First-principles data

* Sr2TeH2 (I4/mmm): LDA (VWN) CBM effective mass 0.37 m₀
* K5AuCl4 (C2/m): r²SCAN static k value 5
* ZrSc (Pmma), 1 + 1 superlattice: TPSS electronic DOS in a window of about ±0.4 eV centered on the Fermi energy 1.337 states/eV per atom
* CuPS (Pmn2_1): r²SCAN electronic DOS in a window of about ±0.2 eV centered on the Fermi energy 0.333 states/eV per atom
* Ir2Au5 (C2/m): PBEsol volume per atom 16 Å³ per atom
* In3Al2P4Sb (Imm2): HSE06 distance from indium to the furthest atom in its first coordination sphere 2.751 Å
* Ca2NH (P-3m1): HSE06 computed bandgap 2.6 eV
* A-type Gd2O3, -3.6% biaxial strain in the (10-10) plane: PBEsol (remark: without LO-TO splitting) highest Γ-point phonon frequency 488 cm^-1; vs observed: unstrained Gd2O3 (Ia-3): highest zone-centre phonon = 569 cm⁻¹ (powder, Raman)
* InGeI2Br (Cm): LDA formation energy per atom -0.7 eV atom⁻¹
* Pt3Ni2Ag (P4/mmm): PBEsol+SOC magnetization M 0.3 Bohr magnetons per atom
* CaMgIn (P4/nmm): PET-OMat-S (machine-learned potential) (remark: without LO-TO splitting) highest Γ-point phonon frequency 222 cm^-1
* BaMg2Cu2 (I4/mmm), +0.75% uniaxial strain along [001]: HSE06 lowest zone-center optical phonon frequency (negative if imaginary) 88.10 cm^-1
* MoVIr2 (P4/mmm): PBEsol formation energy per atom -0.4 eV atom⁻¹
* ZrIn2Ga (I4/mmm): LDA electronic DOS in a window of about ±0.2 eV centered on the Fermi energy 0.291 states/eV per atom, mean magnitude of the group velocity on the Fermi surface 7.367 10⁵ m/s, arithmetic mean of the Voigt and Reuss shear moduli 66.77 GPa, Young's modulus E in the Hill approximation 164.6 GPa, C11 174.3 GPa, C12 97.66 GPa
* La2Rh (P-3m1): PBEsol C13 12.97 GPa, C33 35.65 GPa, C44 8.62 GPa, polarization-averaged intraband plasma energy 3.962 eV, free-carrier plasma energy in the ab plane 4.094 eV, ωp ∥ c 3.684 eV
* Hg3WN4 (I-42m): PET-MAD-S 1.6 (machine-learned potential) lowest zone-center optical phonon frequency (negative if imaginary) 36.12 cm^-1
* SrSi2 (Pnma): LDA (remark: doubtful: it includes the strain energy of another functional's geometry) formation energy per atom -0.3 eV atom⁻¹; vs observed: SrSi2 (I41/amd): formation enthalpy = -120.9 kJ/mol, or -0.4177 eV/atom (298 K, Knudsen effusion mass spectrometry and weight loss)
* Cs5AuS2Se (P4/mmm): WC (remark: doubtful: it includes the strain energy of another functional's geometry) formation energy per atom -0.9 eV atom⁻¹
* Rh3CuNi4 (P4/mmm): rev-vdW-DF2 magnetization M 0.0 Bohr magnetons per atom
* Sc3As2 (R-3m): PBEsol volume per atom 22 Å³ per atom; vs observed: Sc3As2 (Pnma): volume = 20.49 Å³/atom (diffraction)
* LaRuCo2 (C2/m): PBEsol (remark: doubtful: it relaxed to a cell whose proportions differ from the given one's by over 8%) electronic DOS in a window of about ±0.4 eV centered on the Fermi energy 1.069 states/eV per atom, spin polarization near the Fermi level -30.20 %, highest spin moment of any atom 1.087 Bohr magnetons
* SrC2-II: r²SCAN volume per atom 19 Å³ per atom; vs observed: volume = 19.25 Å³/atom (diffraction)
* TaWMoAs3 (R3), on the lattice of TaWMoP3: vdW-DF-cx electronic DOS in a window of about ±0.2 eV centered on the Fermi energy 0.487 states/eV per atom
* BaZn2GaSn (Fmm2): LDA electronic DOS in a window of about ±0.4 eV centered on the Fermi energy 0.343 states/eV per atom